compound, symmetry, case, theory, formation energy from the elements [eV per atom], measured
BeAl2O4, Pnma, -, revTPSS, -3.02, "formation enthalpy = -2298.5 kJ/mol (chrysoberyl, 298 K)"
NaCl-type TmTe, -, 4f electrons in the valence, r2SCAN0, -1.66, -
chalcopyrite AgGaS2, I-42d, -, r2SCANh, -0.67, "formation enthalpy = -302.8 kJ/mol (298 K, EMF)"
KCN, Pmmn, -, "MACE-MPA-0 (a learned potential that was trained on PBE), at its own relaxed structure and not DFT's", -0.23, "KCN (Fm-3m): formation enthalpy = -26.9 kcal/mol, or -0.3888 eV/atom (298 K)"
naquite (FeSi), -, -, r2SCANh, -0.15, "formation enthalpy = -18.8 kcal/mol (293 K, aluminium solution calorimetry)"
Cr2Ca3Si3O12 garnet, -, -, GGA-PBEsol, -2.83, "formation enthalpy = -6034.6 kJ/mol (uvarovite, 298 K)"
CrSmO3, Pnma, -, r2SCAN+D4, -3.23, -
Cu6Sn5, C2/c, -, optB88-vdW, -0.01, "formation enthalpy = -77.4 kJ/mol (η', 298 K)"
NiHoSb, F-43m, -, revPBE+D3, -0.94, -
helvine (Mn4Be3Si3O12S), -, -, r2SCAN+U, -2.69, -
rock-salt RbH, Fm-3m, -, HSE06+D3, -0.28, "formation enthalpy = -52.3 kJ/mol (powder, tabulated standard enthalpy of formation)"
vysotskite (PdS), P42/m, -, r²SCAN, -0.47, "formation enthalpy = -75 kJ/mol, or -0.389 eV/atom"
xenotime YPO4, I41/amd, -, B3LYP, -3.28, -
Ag2KSbS3, P-1, -, GGA-PBE, -0.45, -
ScCl3, R-3, -, BEEF-vdW, -2.29, formation enthalpy = -925 kJ/mol (298 K)
sillenite-type Bi12SiO20, -, -, SCAN, -1.33, -